{"formula": "hexagonal NaInAsH", "sg": "P6₃mc", "xc": "PBEsol", "density [g/cm³]": 4.268, "mean distance to the nearest neighbour [Å]": 2.197, "lattice constant a [Å]": 4.209, "lattice constant c [Å]": 10.84, "mean distance from the In site to its first shell of neighbours [Å]": 1.818}
{"formula": "rhombohedral Cd₅Be₂S₆Se", "sg": "R3m", "xc": "r2SCAN", "density [g/cm³]": 4.465, "mean distance to the nearest neighbour [Å]": 2.360, "lattice constant a [Å]": 3.970, "lattice constant c [Å]": 69.59, "mean distance from the Be site to its 4 nearest neighbours [Å]": 2.297}
{"formula": "tetragonal NaNbWO₆", "sg": "P4̄2₁m", "xc": "HSE06", "density [g/cm³]": 5.872, "mean distance to the nearest neighbour [Å]": 1.903, "lattice constant a [Å]": 4.738, "lattice constant c [Å]": 9.971, "mean distance from the Na site to its 6 nearest neighbours [Å]": 2.422}
{"formula": "Ba2CaMgCd2Bi2As2", "sg": "Cm", "xc": "HSE06", "density [g/cm³]": 6.131, "mean distance to the nearest neighbour [Å]": 2.971, "lattice constant a [Å]": 18.73, "lattice constant b [Å]": 4.543, "lattice constant c [Å]": 7.202, "β of the conventional cell [°]": 90.44}
{"formula": "Ag2InGaO4", "sg": "P312", "xc": "r2SCAN", "density [g/cm³]": 7.215, "mean distance to the nearest neighbour [Å]": 2.052, "lattice constant a [Å]": 5.435, "lattice constant c [Å]": 12.53}
{"formula": "Co2FeSi", "sg": "Pm-3m", "xc": "PBEsol", "density [g/cm³]": 7.897, "mean distance to the nearest neighbour [Å]": 2.361, "lattice constant a [Å]": 5.537}
{"formula": "orthorhombic Ti₂TaRu₃", "sg": "Cmmm", "xc": "r2SCAN", "density [g/cm³]": 10.76, "mean distance to the nearest neighbour [Å]": 2.667, "lattice constant a [Å]": 4.391, "lattice constant b [Å]": 13.14, "lattice constant c [Å]": 3.103, "mean distance from the Ru site to its 12 nearest neighbours [Å]": 2.823}
{"formula": "tetragonal TaTi₄W₅", "sg": "P4/mmm", "xc": "r2SCAN", "density [g/cm³]": 13.35, "mean distance to the nearest neighbour [Å]": 2.747, "lattice constant a [Å]": 3.193, "lattice constant c [Å]": 15.76, "mean distance from the Ti site to its 8 nearest neighbours [Å]": 2.748}
{"formula": "tetragonal BiAgSe₂", "sg": "P4̄2₁m", "xc": "PBEsol", "density [g/cm³]": 7.600, "mean distance to the nearest neighbour [Å]": 2.714, "lattice constant a [Å]": 6.842, "lattice constant c [Å]": 4.432, "mean distance from the Bi site to its 6 nearest neighbours [Å]": 2.936, "experimental value": "BiAgSe2 (room-temperature phase, hexagonal, P-3m1): density 7.94 g/cm³ (298 K, X-ray)"}
{"formula": "orthorhombic SrPdCoAl₅", "sg": "Imm2", "xc": "r2SCAN", "density [g/cm³]": 4.426, "mean distance to the nearest neighbour [Å]": 2.506, "lattice constant a [Å]": 4.052, "lattice constant b [Å]": 7.225, "lattice constant c [Å]": 9.941, "mean distance from the Co site to its 7 nearest neighbours [Å]": 2.438}
{"formula": "tetragonal BaSrCa₂P₂O", "sg": "I4mm", "xc": "r2SCAN", "density [g/cm³]": 3.670, "mean distance to the nearest neighbour [Å]": 2.671, "lattice constant a [Å]": 4.613, "lattice constant c [Å]": 16.29, "mean distance from the P site to its 9 nearest neighbours [Å]": 3.228}
{"formula": "triclinic Rb₂K₂Ag₂AsP", "sg": "P1", "case": "P1 atomic arrangement with 67% mixed pairs", "xc": "r2SCAN", "density [g/cm³]": 3.879, "mean distance to the nearest neighbour [Å]": 2.949, "lattice constant a [Å]": 8.737, "lattice constant b [Å]": 8.959, "lattice constant c [Å]": 9.970}
{"formula": "cubic CuGaC₄N₄", "sg": "P4̄3m", "xc": "HSE06", "density [g/cm³]": 1.951, "mean distance to the nearest neighbour [Å]": 1.316, "lattice constant a [Å]": 5.867, "mean distance from the Ga site to its 4 nearest neighbours [Å]": 1.957, "experimental value": "a = 5.729 Å (X-ray powder diffraction)"}
{"formula": "orthorhombic PdCo₂B", "sg": "Cmcm", "xc": "PBEsol", "density [g/cm³]": 9.635, "mean distance to the nearest neighbour [Å]": 2.068, "lattice constant a [Å]": 2.867, "lattice constant b [Å]": 8.287, "lattice constant c [Å]": 6.822, "mean distance from the Co site to its 2 nearest neighbours [Å]": 2.020}
{"formula": "tetragonal Zr₆OsNi", "sg": "I4/mmm", "xc": "r2SCAN", "density [g/cm³]": 8.258, "mean distance to the nearest neighbour [Å]": 2.895, "lattice constant a [Å]": 4.624, "lattice constant c [Å]": 14.97, "mean distance from the Os site to its 8 nearest neighbours [Å]": 2.811}
{"formula": "orthorhombic InGa₃PNBi₂", "sg": "Pmm2", "xc": "r2SCAN", "density [g/cm³]": 6.835, "mean distance to the nearest neighbour [Å]": 2.459, "lattice constant a [Å]": 3.492, "lattice constant b [Å]": 3.497, "lattice constant c [Å]": 15.66, "mean distance from the Bi site to its 4 nearest neighbours [Å]": 3.134}
{"formula": "orthorhombic Na₂TaNbO₆", "sg": "Imm2", "xc": "HSE06", "density [g/cm³]": 5.628, "mean distance to the nearest neighbour [Å]": 2.029, "lattice constant a [Å]": 5.576, "lattice constant b [Å]": 7.837, "lattice constant c [Å]": 5.615, "mean distance from the Na site to its 12 nearest neighbours [Å]": 2.797}
{"formula": "tetragonal NaNiTl₂F₆", "sg": "I4/mmm", "xc": "r2SCAN", "density [g/cm³]": 6.909, "mean distance to the nearest neighbour [Å]": 2.126, "lattice constant a [Å]": 5.820, "lattice constant c [Å]": 8.578, "mean distance from the Ni site to its 6 nearest neighbours [Å]": 1.889}
{"formula": "orthorhombic Cd₂MnPN₄", "sg": "Fmm2", "xc": "PBEsol", "density [g/cm³]": 6.224, "mean distance to the nearest neighbour [Å]": 1.840, "lattice constant a [Å]": 6.411, "lattice constant b [Å]": 6.411, "lattice constant c [Å]": 9.524, "mean distance from the Cd site to its 4 nearest neighbours [Å]": 2.213}
{"formula": "Hg4SSe3", "sg": "C2/m", "xc": "r2SCAN", "density [g/cm³]": 9.612, "mean distance to the nearest neighbour [Å]": 2.811, "lattice constant a [Å]": 13.37, "lattice constant b [Å]": 4.018, "lattice constant c [Å]": 6.993, "β of the conventional cell [°]": 99.73}
{"formula": "orthorhombic RhPtCu₂Al₂", "sg": "Fmm2", "xc": "r2SCAN", "density [g/cm³]": 9.302, "mean distance to the nearest neighbour [Å]": 2.468, "lattice constant a [Å]": 5.138, "lattice constant b [Å]": 9.241, "lattice constant c [Å]": 7.204, "mean distance from the Rh site to its 9 nearest neighbours [Å]": 2.655}
{"formula": "monoclinic Cu₄AgSn", "sg": "C2", "xc": "r2SCAN", "density [g/cm³]": 9.396, "mean distance to the nearest neighbour [Å]": 2.612, "lattice constant a [Å]": 8.017, "lattice constant b [Å]": 4.766, "lattice constant c [Å]": 5.261, "β of the conventional cell [°]": 122.3}
{"formula": "monoclinic Ru₄Pt₂NiAl₇", "sg": "C2/m", "xc": "PBEsol", "density [g/cm³]": 9.414, "mean distance to the nearest neighbour [Å]": 2.531, "lattice constant a [Å]": 12.63, "lattice constant b [Å]": 4.198, "lattice constant c [Å]": 8.894, "β of the conventional cell [°]": 128.8}
{"formula": "tetragonal WAu₈", "sg": "I4/mmm", "xc": "PBEsol", "density [g/cm³]": 19.22, "mean distance to the nearest neighbour [Å]": 2.802, "lattice constant a [Å]": 8.962, "lattice constant c [Å]": 3.785, "mean distance from the W site to its 12 nearest neighbours [Å]": 2.844}
{"formula": "PbSn4CdSe6", "sg": "P2/m", "xc": "r2SCAN", "density [g/cm³]": 6.499, "mean distance to the nearest neighbour [Å]": 2.951, "lattice constant a [Å]": 7.373, "lattice constant b [Å]": 4.249, "lattice constant c [Å]": 10.34, "β of the conventional cell [°]": 90.14}
{"formula": "SnPtS4", "sg": "I41md", "xc": "r2SCAN", "density [g/cm³]": 5.873, "mean distance to the nearest neighbour [Å]": 2.393, "lattice constant a [Å]": 8.141, "lattice constant c [Å]": 7.542, "mean distance from the Sn site to its 6 nearest neighbours [Å]": 2.520}
{"formula": "TaIr5", "sg": "C2/m", "xc": "r2SCAN", "density [g/cm³]": 21.52, "mean distance to the nearest neighbour [Å]": 2.729, "lattice constant a [Å]": 8.715, "lattice constant b [Å]": 3.887, "lattice constant c [Å]": 5.484, "β of the conventional cell [°]": 108.4}
{"formula": "orthorhombic MnPtCo₃Ni₃", "sg": "Amm2", "xc": "PBEsol", "density [g/cm³]": 11.10, "mean distance to the nearest neighbour [Å]": 2.476, "lattice constant a [Å]": 3.585, "lattice constant b [Å]": 7.001, "lattice constant c [Å]": 7.185, "mean distance from the Pt site to its 12 nearest neighbours [Å]": 2.527}
{"formula": "trigonal BiFe₂F₉", "sg": "P321", "xc": "r2SCAN", "remark": "not the ground state", "density [g/cm³]": 4.914, "mean distance to the nearest neighbour [Å]": 1.963, "lattice constant a [Å]": 5.102, "lattice constant c [Å]": 7.371, "mean distance from the Fe site to its 6 nearest neighbours [Å]": 1.938}
{"formula": "tetragonal Pb₂CoO₂Cl₂", "sg": "I4/mmm", "xc": "r2SCAN+rVV10", "density [g/cm³]": 7.559, "mean distance to the nearest neighbour [Å]": 2.389, "lattice constant a [Å]": 4.058, "lattice constant c [Å]": 15.38, "mean distance from the Pb site to its 4 nearest neighbours [Å]": 2.616}
{"formula": "ZrTi2S3Se3", "sg": "Cm", "xc": "r2SCAN+D3(BJ)", "density [g/cm³]": 4.398, "mean distance to the nearest neighbour [Å]": 2.479, "lattice constant a [Å]": 13.35, "lattice constant b [Å]": 3.562, "lattice constant c [Å]": 8.634, "β of the conventional cell [°]": 106.9}
{"formula": "cubic La₂ScAlSe₆", "sg": "Fm3̄m", "xc": "r2SCAN", "density [g/cm³]": 5.462, "mean distance to the nearest neighbour [Å]": 2.668, "lattice constant a [Å]": 10.01, "mean distance from the Sc site to its 6 nearest neighbours [Å]": 2.568}